Simulation summary

At the r2SCAN meta-GGA level, a (001)-oriented surface of MnLiSe2 (I-42d, No. 122) shows a surface energy of 0.4 J/m².

According to r2SCAN meta-GGA, Zr3CN5 (R3m, No. 160) (remark: the magnetic order is undecided) has a net spin moment of 0.1 μ_B/atom.

At the r2SCAN meta-GGA level, FeBi3Sr2O12 (P-1, No. 2) shows an E_form of -1.5 eV per atom.

According to r2SCAN meta-GGA, the (11-20) surface of BaRu2Al9 (P6/mmm) has a surface energy of 1.3 J/m².

At the r2SCAN meta-GGA level, TcCoN2 (P-6m2, No. 187) shows a G of 114 GPa and an E of 298 GPa.

At the r2SCAN meta-GGA level, Mn3LiSb2 (P4/nmm, No. 129) shows a mass per unit volume of 5.81 g/cc, a formation energy with respect to competing phases of 41 meV atom⁻¹, an energy of cohesion of 3.03 eV per atom and a density of states at the Fermi level of 0.42 per eV per atom.

At the r2SCAN meta-GGA level, MoSrN2 (P63/mmc, No. 194) shows a mean atomic volume of 12 Å³/atom.

According to r2SCAN meta-GGA, a (131)-oriented surface of GaZrGe2 (Cmcm, No. 63) has a surface energy of 1.1 J/m².

According to HSE06 hybrid DFT, ZnZrS (P4/nmm) has a mean atomic volume of 18 Å³/atom.

At the HSEsol level, ZrTe3O8 (Ia-3) shows a mean atomic volume of 15 Å³/atom. In experiments on it, the volume is 15.06 Å³/atom (293 K, diffraction).

According to r2SCAN meta-GGA, ZrCaCs2Te4 (P2/m, No. 10) has a mass per unit volume of 4.87 g/cc, a formation energy with respect to competing phases of 55 meV atom⁻¹ and an energy of cohesion of 3.67 eV per atom.

At the DD-r2SCANH with spin-orbit coupling level, Al2TeO6 (P-31m) shows a minimum direct energy gap less the fundamental gap with the dielectric-dependent hybrid DD-r²SCANH of 0.00 eV.

At the DD-r2SCANH with spin-orbit coupling level, ordered In0.8Al0.2As (I-4, No. 82) shows a computed band-gap energy of 0.8 eV.

At the r2SCAN meta-GGA level, Ni3Ge2Si (P21/c) shows a mass per unit volume of 7.54 g/cc, a formation energy with respect to competing phases of 30 meV atom⁻¹, an energy of cohesion of 4.72 eV per atom and a density of states at the Fermi level of 0.28 per eV per atom.

At the r2SCAN+rVV10 level, MnGeF8 (C2/m, No. 12) shows a net spin moment of 0.0 μ_B/atom.

According to r2SCAN+rVV10, KSn2Sb2 (R-3m) (remark: with most of the surface rearranged) has a weighted surface energy γ̄ (Wulff shape) of 0.44 J/m², an area fraction of the dominant facet family in the Wulff shape of 29 %, a flatness of the Wulff construction of 1, an elongation ratio of the Wulff shape of 1.04, a sphericity of the Wulff shape of 0.95 and a formation energy of a 5-nanometer particle of -0.143 eV per atom.